Simulation summary

When HfRuIrGa (F4̄3m) is calculated with rSCAN, the volume per atom is 15.3 Å³/atom.
When SrMg₄ (Fmmm) is calculated with DFT-r2SCAN, the cell length a is 6.588 Å, the b-axis length is 6.595 Å, the c lattice constant is 13.75 Å, the density is 2.056 g/cm^3, the nearest-neighbor distance averaged over all atoms is 3.120 Å and the average distance d_avg from Mg to the 4 nearest atoms is 3.034 Å.
When Sc4GeO8 (C2/m) is calculated with r²SCAN+D3(BJ), the conduction-band effective mass is 0.95 m0.
We ran r²SCAN+D4 on LaLuCu₂O₂Se₂ (P4mm) (+1% isotropic strain within the (100) plane) and found that its volume per atom is 17.0 Å³/atom.
We ran HSE06+D3(BJ) on Hf₂PtSe₃STe₂ (Cm) and found that its calculated energy gap is 0.69 eV.
We ran rSCAN on 2H-germanium (remark: doubtful: the gap is so narrow that the bands may be crossed or inverted) and found that its calculated energy gap is 0.08 eV.
When rhombohedral KNbO3 (R3m) (+4.5% uniaxial strain along [11-20]) is calculated with DFT-PBEsol, the calculated minimum vertical band gap is 3.137 eV.
When NaTl₂NbSe₄ (I4̄2m) is calculated with vdW-DF-cx (remark: doubtful), the directionally averaged hole effective mass (harmonic mean) is 0.498 m0.
We ran DFT-HSE06 on ordered KMgP₀.₅As₀.₅ (P4mm) (remark: doubtful: it includes the strain energy of another functional's geometry) and found that its E_f is -0.76 eV atom⁻¹.
When CaCo2O6 (P-31m) (+1.5% uniaxial strain along [11-20]) is calculated with DFT-PBEsol, the wavenumber of the lowest-lying optical phonon at the Brillouin zone centre (negative if imaginary) is 176.3 1/cm.
When AlBN₂ (R3m) (P = 10 GPa) is calculated with DFT-PBEsol (remark: without LO-TO splitting), the highest-frequency Γ mode without LO–TO splitting is 1186 1/cm.
We ran DFT-HSE06 on Zr₂CN (Pmmn) and found that its near-Fermi-level density of states (DOS, window half-width ≈ 0.2 eV) is 0.169 states/eV per atom.
When Sn₃GeSi₂ (Imm2) is calculated with SG4, the near-Fermi-level density of states (DOS, window half-width ≈ 0.2 eV) is 0.062 states/eV per atom.
We ran PBEsol+DMFT on WC-type ruthenium monoboride and found that its largest lasting magnetic moment of any d shell in the paramagnetic regime is 0.034 Bohr magnetons, its largest instantaneous d-shell magnetic moment is 1.507 Bohr magnetons and its quasiparticle mass enhancement is 1.127.
We ran DFT-r2SCAN on ordered W₀.₃₇₅Mo₀.₆₂₅ (P4̄m2) (fixed Ta₃Mo₅ cell) (remark: doubtful: the average over energy may be far from the value at the Fermi level itself, and can even change the other way) and found that its near-Fermi-level density of states (DOS, window half-width ≈ 0.2 eV) is 0.515 states/eV per atom.
We ran GFN1-xTB (tight binding) on ordered In₀.₄Ga₀.₂Al₀.₄P (I4̄m2) and found that its wavenumber of the lowest-lying optical phonon at the Brillouin zone centre (negative if imaginary) is 50.94 1/cm.
We ran DFT (LDA) on CdLa₂PbO₆ (R3) (remark: without LO-TO splitting) and found that its highest-frequency Γ mode without LO–TO splitting is 548 1/cm.
We ran GW (G0W0@r²SCAN) on AlN (aluminum nitride) (F4̄3m) (strained +1.12% in shear between [110] and [001]) and found that its calculated minimum vertical band gap is 6.138 eV. In the lab, AlN (F-43m) shows a smallest direct gap of 5.93 eV (film, spectroscopic ellipsometry).
When RbNaZn2Sb2 (P-3m1) is calculated with DFT-PBEsol (remark: doubtful), the orientationally averaged electronic relative permittivity ε_r,∞ is 15.31 and the n_avg (long-wavelength limit, mean over directions) is 3.912.
We ran DFT-HSE06 on ordered Sn₀.₂₅Ge₀.₇₅O (I4mm) and found that its calculated energy gap is 1.18 eV.
We ran WC on GaPO₄ (gallium phosphate) (F4̄3m) and found that its E_f is -1.89 eV atom⁻¹. Experiment gives GaPO4 (trigonal, P3121) a formation enthalpy of -1413 kJ/mol.
When AlTiPt6 (P4/mmm) is calculated with r²SCAN-L, the volume per atom is 15.2 Å³/atom.
We ran BLYP on K₂CaMgAs₂ (P4̄m2) (remark: without LO-TO splitting) and found that its highest-frequency Γ mode without LO–TO splitting is 234 1/cm.
We ran DFT-HSE06 on Mg₄VPAs₆ (Cm) and found that its calculated energy gap is 0.56 eV.
When Sn₃Si₄Ge₂C₃ (Cm) is calculated with SevenNet-l3i5 (machine-learned potential), the E_f is 0.45 eV atom⁻¹.
We ran PBEsol+U on EuCa₂Zn₂ (Cmmm) and found that its near-Fermi-level density of states (DOS, window half-width ≈ 0.2 eV) is 0.890 states/eV per atom, its spin polarisation near the Fermi level is -1.25 % and its largest single-site spin moment (m_max) is 6.817 Bohr magnetons.
When Ca4O3F2 (C2/m) is calculated with DFT-PBEsol, the wavenumber of the lowest-lying optical phonon at the Brillouin zone centre (negative if imaginary) is 129.3 1/cm, the orientationally averaged electronic relative permittivity ε_r,∞ is 3.019, the mean κ_lat (T = 300 K) is 6.612 W/mK, the orientation-averaged phonon thermal conductivity at 300 K for isotopically pure material is 6.661 W/mK and the n_avg (long-wavelength limit, mean over directions) is 1.738.
We ran TASK on ordered Mg₀.₅Hg₀.₅S (Cm) (remark: doubtful) and found that its directionally averaged hole effective mass (harmonic mean) is 1.205 m0.
When ordered Ca₂Al₁.₅Ga₀.₅O₅ (C2/m) is calculated with LAK (remark: doubtful: it includes the strain energy of another functional's geometry), the mixing energy relative to Ca₂Al₂O₅ and Ca₂Ga₂O₅ in the Fmmm structure is 2.925 meV/atom.
When Cs₄BeSb₂ (R3̄m) (fixed Cs₄BeAs₂ cell) is calculated with DFT-r2SCAN, the nearest-neighbor distance averaged over all atoms is 3.022 Å and the first-shell ⟨d⟩ at the Sb site is 2.217 Å.
When BaPbI (R3̄m) is calculated with MACE-MPA-0+D3(BJ) (machine-learned potential), the elastic modulus C44 is 7.64 GPa and the Poisson's ratio (Voigt–Reuss–Hill average) is 0.257.
When LaZnAl (Imm2) (-2% isotropic strain within the (001) plane) is calculated with DFT-r2SCAN, the maximum distance from Zn to its first-shell neighbors is 2.893 Å and the perpendicular strain ε_⊥ along the (001) normal is 1.841 %.